Q: What does vdW-DF give for monoclinic Cd6Te4SSe (space group Cm, No. 8)?
A: The me* is 0.05 mₑ.

Q: What does r²SCAN give for a (100)-oriented film of Au3In (about 7 Å thick, with cadmium in place of the outermost gold)?
A: The work function φ is 4.04 eV.

Q: What does PW91 give for a (001)-oriented surface of monoclinic HfWO4 (space group P2_1, No. 4) (10.3-Å-thick slab) (remark: doubtful: it includes the strain energy of another functional's geometry)?
A: The γ_surf is 2.36 J/m².

Q: What does PBE0 give for a Fe-on-Mo substitution (Fe_Mo) in 2H-MoS2 (1/8 substitution)?
A: The calculated largest spacing between adjacent energy levels near the Fermi level is 0.947 eV, the calculated gap between the highest occupied and lowest unoccupied levels is 0.947 eV, the M_tot per cell is 2 Bohr magnetons and the largest on-site spin moment is 2.943 Bohr magnetons.

Q: What does GGA-PBEsol give for a neutral Zr monovacancy (V_Zr) in orthorhombic ordered Hf0.75Zr0.25C (space group Cmmm, No. 65) (cell size N_atoms = 32)?
A: The mean outward displacement of first-shell atoms from the defect site is 0.090 Å and the largest host-atom relaxation distance is 0.095 Å.

Task: estimate the GGA-PBEsol result for an As-on-S substitution (As_S) in galena (PbS) (space group Fm-3m, No. 225) (1/16 substitution) (remark: doubtful: it includes the strain energy of another functional's geometry).
Answer: substitutional energy 1.93 eV

Q: What does r²SCAN give for the (010) surface of HfTaSi (space group Ima2) (6.3 Å film) (remark: doubtful: it includes the strain energy of another functional's geometry)?
A: The γ_surf is 3.18 J/m².

Task: estimate the GGA-PBE result for an Au-on-Pd substitution (Au_Pd) (site 1 of 2) in tetragonal NaPd3 (space group I4/mmm, No. 139) (1/24 substitution) (remark: doubtful: it includes the strain energy of another functional's geometry).
Answer: substitutional energy -0.47 eV

Q: What does GGA-PBEsol give for Cd2Mg5Zn3Te10 (space group Pm)?
A: The formation enthalpy is -0.59 eV per atom.

Q: What does GGA-PBE give for a (001)-oriented surface of CrB-type ZrSi (9.4-Å-thick slab)?
A: The average nearest-neighbour interatomic distance is 2.575 Å, the slab thickness between the outermost nuclei is 7.702 Å and the smallest interatomic separation is 2.430 Å.

Q: What does GGA-PBEsol give for Sb substituting for Te (site 2 of 2) in a sheet of Ge4Te3Se (8.33% Sb) (remark: doubtful: the moment doesn't fit the electron count, so bands are partly filled on this k-mesh)?
A: The M_tot per cell is 0.890 Bohr magnetons and the largest on-site spin moment is 0.076 Bohr magnetons.

Q: What does revPBE give for hexagonal GeO2?
A: The calculated largest spacing between adjacent energy levels near the Fermi level is 3.488 eV and the calculated gap between the highest occupied and lowest unoccupied levels is 3.488 eV.
As measured, it has a band gap of 6.6 eV (hexagonal, quartz type).

Task: estimate the SevenNet-l3i5 (machine-learned potential) result for L12 TiZn3 (space group Pm-3m).
Answer: volume per atom 15.1 Å3/atom
Measurements on it find a volume of 15.20 Å³/atom (diffraction).

Q: What does BLYP give for a N-on-C substitution (N_C) (next to 2 Mo and 4 W) in orthorhombic ordered W0.5Mo0.5C (space group Pmm2, No. 25) (1/16 substitution)?
A: The density of electronic states g(E) within roughly 0.4 eV on either side of the Fermi level is 0.162 states/eV per atom.

Task: estimate the SCAN result for rhombohedral La2CeIr9 (space group R3m, No. 160) (remark: doubtful: it includes the strain energy of another functional's geometry).
Answer: LaIr3–CeIr3 mixing energy (R-3m endmembers as reference) 6.354 meV per atom

Q: What does LDA give for a (110)-oriented surface of orthorhombic tridymite (SiO2) (space group C222_1, No. 20) (13.2-Å-thick slab)?
A: The CBM depth below vacuum is 5.38 eV.
Experiment gives SiO2 (phase not stated) an electron affinity of 0.9 eV.